First-principles data

compound; symmetry; system; expt.; theory; result
rhombohedral ordered MgGe0.5Si0.5O3; R3; -; -; DFT-PBEsol; bulk modulus 189 GPa
rhombohedral scandium tellurate; R-3; -; -; MACE-MPA-0 (machine-learned potential); enthalpy of formation -2.5 eV atom⁻¹
orthorhombic ordered Hf0.5Zr0.5MoN2; Pmm2; -; -; WC; N(E) within ~0.2 eV of E_F 0.313 states/eV per atom
tetragonal Ni6SiS2; I4mm; -; -; PET-OMat-S (machine-learned potential); bulk modulus 149 GPa
FeSO3F; P21/c; -; -; PBE+U; calculated band gap on the k-point mesh, which may exceed the true gap (0 if below 0.1 eV) 2.13 eV
hexagonal Sn2V; P6_422; -; -; DFT-PBEsol; "N(E) within ~0.2 eV of E_F 0.735 states/eV per atom; spin polarisation in the vicinity of the Fermi level 27.09 %; max. atomic spin moment m_s 0.435 Bohr magnetons"
monoclinic ordered Ga0.75Al0.25As0.75Sb0.25; Cm; -; -; DFT-PBEsol; electron band mass 0.04 m_0
rhombohedral V3S2; R32; -; -; DFT-PBE; enthalpy of formation -0.5 eV atom⁻¹
zinc-blende indium(III) phosphide; -; ε_biax = -3% in the (001) plane; unstrained InP (F-43m): volume 25.03 Å³/atom (diffraction); GFN1-xTB (tight binding); volume per atom 26 Å3/atom
rhombohedral AlAuNBr; R3m; -; -; PBE+D3(BJ); volume per atom 20 Å3/atom
orthorhombic MnCoSi; Pnma; -; -; DFT-PBE; enthalpy of formation -0.4 eV atom⁻¹
AgBiNCl; R3m; at 2 GPa; -; rev-vdW-DF2; "unit-cell parameter a 3.602 angstrom; c-axis length 20.29 angstrom; crystallographic density D_x 8.005 g/cm^3; average distance from each atom to its closest neighbor 2.498 angstrom; shortest bond length from Cl to its first coordination sphere 2.689 angstrom; longest Cl–X distance (X = first-shell neighbor) 2.689 angstrom"